DFT results

crystal & space group & functional & volume [Å³ per atom] & observed \\
\hline
SnGeBi4Se8 & Cm, #8 & MACE-MPA-0+D3(BJ) (machine-learned potential) & 27.3 & - \\
ZrGa2-type TiAl2 & - & DFT (PBE) & 15.9 & volume = 16.09 Å³/atom (diffraction) \\
TiNbGe4 & F222, #22 & DFT (PBE) & 16.3 & - \\
InGaAlAs3 & P3m1 & r2SCAN meta-GGA & 24.6 & - \\